DFT results

| Compound | Space group | System | Method | Remark | Result | experiment |
|---|---|---|---|---|---|---|
| tetragonal Ba₂NF | I4₁/amd, no. 141 | - | DFT-r2SCAN | - | formation energy -1.92 eV per atom | - |
| LuMnB4 | Cmmm | - | DFT-r2SCAN | - | volume 9.2 Å³ per atom | - |
| monoclinic Ca₂NiRhO₆ | P2₁/c, no. 14 | - | DFT-r2SCAN | the magnetic order is undecided | largest atomic moment 0.58 μB; magnetisation 0.11 T; size of the spin polarisation at Fermi level 100 %; lead of parallel spins over the best other order -95 meV per magnetic atom | - |
| tetragonal ZrTa₆Nb₂S | P4/nmm, no. 129 | spin-unpolarized | DFT-PBE | - | volume 18.5 Å³ per atom | - |
| trigonal CsPbBiBr₆ | P312, no. 149 | - | DFT-HSE06 | - | computed band gap 3.83 eV | - |
| orthorhombic Ni₃(OH)₂F₄ | Pmn2₁, no. 31 | - | a study of an altermagnet's splitting in HSE06 (with r²SCAN+U's k-mesh correction) | from a coarse k-mesh | mean altermagnetic splitting in HSE06 0.018 eV | - |
| tetragonal Li₂BaBeAs₂ | I4/mmm, no. 139 | spin-unpolarized | DFT-r2SCAN | - | formation energy -0.80 eV per atom | - |
| rhombohedral Cs₄CdP₂ | R3̄m, no. 166 | - | DFT-HSE06 | - | computed least direct gap 1.73 eV | - |
| hexagonal Zr₅Sn₃Si | P6₃/mcm, no. 193 | - | DFT-r2SCAN | - | volume 21.3 Å³ per atom | - |
| Tl3Mg2F7 | I4/mmm | - | DFT-r2SCAN | - | computed least direct gap 4.11 eV | - |
| KLuZnSe3 | Cmcm | - | r²SCAN+rVV10 | - | net magnetic moment 0.00 μB per atom | - |
| Nb2O3I4 | P21/m | element: Nb | PBEsol+U+V (U and V by linear response) | - | band gap by PBEsol+U+V 0.59 eV | - |
| Na2SrCdSb2 | Pmc21 | - | DFT-r2SCAN | - | density 4.58 g/cm³; energy above competing phases -36 meV/atom; cohesive energy 2.46 eV/atom | - |
| monoclinic Fe₅O₈ | C2/m, no. 12 | - | DFT-r2SCAN | - | computed band gap 0.26 eV | - |
| beta-PbO₂ | - | - | DFT-HSE06 | - | volume 13.9 Å³ per atom | volume = 13.87 Å³/atom (diffraction) |
| NaLu2F7 | C2 | - | DFT-r2SCAN | - | net magnetic moment 0.00 μB per atom | - |